Simulation summary

Q: What does HSE06 hybrid DFT give for Hg3Re2O8S2 (Cmce, orthorhombic)?
A: The computed band gap is 4.95 eV.

Task: estimate the GGA-PBE result for LuB (R-3m, rhombohedral).
Answer: theoretical density 9.91 g/cc, formation energy ΔE_cp relative to the most competing phases 48 meV atom⁻¹, cohesive energy per atom 5.68 eV atom⁻¹ and density of states at the Fermi level 0.71 per eV per atom

Task: estimate the HSE06 hybrid DFT result for Na3BiO4 (P2/c, monoclinic).
Answer: computed band gap 2.58 eV
In experiments on it, the band gap is 2.61 eV (monoclinic, powder).

Task: estimate the r2SCAN meta-GGA result for SrFe2Ge2 (C2/m, monoclinic).
Answer: total magnetic moment per atom 0.00 μ_B/atom

Task: estimate the r2SCAN+rVV10 result for Cs2SnO2F2 (I4/mmm, tetragonal).
Answer: theoretical density 5.90 g/cc, formation energy ΔE_cp relative to the most competing phases 97 meV atom⁻¹ and cohesive energy per atom 4.19 eV atom⁻¹

Q: What does r2SCAN+rVV10 give for La2BrCl2 (C2/m, monoclinic)?
A: The theoretical density is 4.55 g/cc, the formation energy ΔE_cp relative to the most competing phases is 45 meV atom⁻¹ and the cohesive energy per atom is 4.62 eV atom⁻¹.

Task: estimate the r2SCAN meta-GGA result for YCo9Si4 (I4/mcm, tetragonal) (remark: the magnetic order is undecided).
Answer: largest local moment 1.65 Bohr magnetons, magnetic polarization J 0.70 T and unsigned degree of spin polarisation at E_F 58 %
In experiments on YCo9Si4 (I4/mcm), the saturation moment per atom is 0.1143 μB (polycrystal, 2 K, magnetisation).

Q: What does HSE06 hybrid DFT give for NaCuO2 (C2/m)?
A: The computed band gap is 2.58 eV.

Q: What does r2SCAN+rVV10 give for Ag2HgO2 (C2/m, monoclinic)?
A: The bulk elastic modulus is 38 GPa.

Task: estimate the GGA-PBE result for HfIrGe (Pnma, orthorhombic).
Answer: formation energy from the elements -0.81 eV atom⁻¹

Q: What does a test of r2SCAN+rVV10's magnetic order (no splitting calculated) give for MnInO3 (indium manganite) (Pnma, orthorhombic)?
A: The average altermagnetic spin splitting (HSE06) is 0.000 eV.

Q: What does r2SCAN meta-GGA give for Ba2CoSbO6 (C2/m, monoclinic)?
A: The cell volume per atom is 13.8 A^3/atom.